crystal & space group & system & functional & remark & result & experiment \\
\hline
Cu$_2$CrVO$_4$ & P2/m & - & r2SCAN+U & the magnetic order is undecided & maximum atomic magnetic moment μ$_{max}$ 2.43 μ_B; net magnetization 0.00 T; FM stabilisation energy against the most favourable competing order -10.2 meV per magnetic atom & - \\
body-centered cubic As & - & - & DFT (PBE) & - & cell volume per atom 19 Å^3/atom & As (R-3m): volume = 21.53 Å³/atom (diffraction) \\
Ca$_2$Ni$_9$ZnH & Cmm2 & - & r2SCAN meta-GGA & - & ΔH$_f$ -0.1 eV per atom & - \\
Rh$_8$B & Fm$\bar{3}$m & - & r2SCAN meta-GGA & - & maximum atomic magnetic moment μ$_{max}$ 0.07 μ_B; net magnetization 0.05 T; magnitude of the spin polarisation of the Fermi-level density of states 6 %; FM stabilisation energy against the most favourable competing order 0.0 meV per magnetic atom & - \\
TlZnVO$_4$ & Cc & - & r2SCAN meta-GGA & - & crystal density 5.47 g/cc; cohesive energy (E$_{coh}$) 4.80 eV per atom & - \\
Rb$_2$FeVO$_5$ & P2$_1$ & - & HSE06 hybrid DFT & - & magnetization M 0.0 Bohr magnetons per atom & - \\
LaYCu6S8 & Cm & - & HSE06 hybrid DFT & - & calculated band gap 0.3 eV & - \\
CrTi$_2$O$_6$ & P4$_2$/mnm & - & r2SCAN+U+rVV10 & - & magnetization M 0.2 Bohr magnetons per atom & - \\
Na$_4$LaPtSi$_3$ & Pmmn & - & r2SCAN meta-GGA & - & ΔH$_f$ -0.5 eV per atom & - \\
Na$_4$VO$_4$F & P2$_1$ & - & r2SCAN meta-GGA & - & crystal density 2.53 g/cc; energy above the lowest-energy combination of other phases 22 meV/atom; cohesive energy (E$_{coh}$) 4.56 eV per atom & - \\
KW$_2$O$_6$ & P4/mmm & - & DFT (PBEsol) & - & cell volume per atom 13 Å^3/atom & - \\
IrIn$_2$ & Fm$\bar{3}$m & - & r2SCAN meta-GGA & - & ΔH$_f$ -0.3 eV per atom & - \\
MoO$_2$Cl$_2$ & Fmm2 & - & r2SCAN+rVV10 & - & ΔH$_f$ -1.7 eV per atom & MoO2Cl2 (phase not stated): formation enthalpy = -171.4 kcal/mol (298 K) \\
NbRh$_2$B$_2$ & Cc & - & r2SCAN meta-GGA & - & ΔH$_f$ -0.6 eV per atom & - \\
BaTiO$_3$ & C222$_1$ & - & r2SCAN+rVV10 & - & magnetization M 0.0 Bohr magnetons per atom & - \\
ThGa$_2$ & P6/mmm & - & r2SCAN meta-GGA & - & crystal density 9.27 g/cc; energy above the lowest-energy combination of other phases 6 meV/atom; cohesive energy (E$_{coh}$) 4.61 eV per atom; DOS at the Fermi level 0.19 per eV per atom & - \\
VO$_2$(M1) & P2$_1$/c & - & r2SCAN+U fit to orders & - & width of the magnon spectrum from mapping the energies of magnetic orders onto a spin model 260 meV; Weiss temperature θ from a fit to spin-configuration energies 295 K; D$_{sw}$ (energy-mapping method) 278 meV Å² & Curie-Weiss temperature = -720 K \\
La4Cu2O4Se3 & I4/mmm & - & HSE06 hybrid DFT & - & calculated minimum direct band gap 2.78 eV & - \\
CdVF$_4$ & P2$_1$/c & start: HSE06 & DFT (HSE06) & - & energy gap E$_g$ of the HSE06 starting point for one-shot GW 1.38 eV & - \\
CoCr$_5$S$_8$ & P2/m & - & r2SCAN meta-GGA & - & calculated band gap 0.2 eV & - \\
Eu$_2$IBrF$_2$ & P4/nmm & - & r2SCAN+rVV10 & - & calculated band gap 1.3 eV & - \\
BaRu2O6 & P-31m & double counting: following, kelvin: 600 & PBEsol+DMFT at 600 K, paramagnetic & - & band gap of the paramagnetic state from DMFT 0.0 eV; largest persistent on-site moment along one axis in the paramagnetic DMFT solution 1.1 μ_B; maximum DMFT instantaneous local moment √⟨m_z²⟩ 1.94 μ_B & - \\
CaLuCuFeO$_5$ & Pmmm & - & r2SCAN+U & - & ΔH$_f$ -2.2 eV per atom & - \\
Na$_2$PdS$_6$ & I4/m & - & r2SCAN+rVV10 & - & crystal density 2.90 g/cc; energy above the lowest-energy combination of other phases 5 meV/atom; cohesive energy (E$_{coh}$) 3.38 eV per atom & - \\
RbMn4P3 & P4/mmm & - & r2SCAN+rVV10 & - & magnetization M 0.0 Bohr magnetons per atom & - \\
Re$_2$P & Pnma & - & r2SCAN meta-GGA & - & compression modulus 316 GPa & bulk modulus = 304 GPa (powder) \\
Tl$_4$Pb$_3$Se$_5$ & R$\bar{3}$m & - & r2SCAN+rVV10 & - & cell volume per atom 31 Å^3/atom & - \\
KCuNi$_2$S$_4$ & I$\bar{4}$m2 & - & r2SCAN meta-GGA & - & calculated band gap 0.0 eV & - \\
AlAsO3 & R-3 & - & r2SCAN+D4 & - & magnetization M 0.0 Bohr magnetons per atom & - \\
CuI & P3m1 & - & r2SCAN+rVV10 & - & magnetization M 0.0 Bohr magnetons per atom & - \\
HgAu$_2$O$_4$ & I4$_1$/a & - & r2SCAN meta-GGA & - & compression modulus 112 GPa & - \\
Hf$_3$Co$_2$Si$_3$ & Cmcm & - & r2SCAN meta-GGA & - & cell volume per atom 15 Å^3/atom & - \\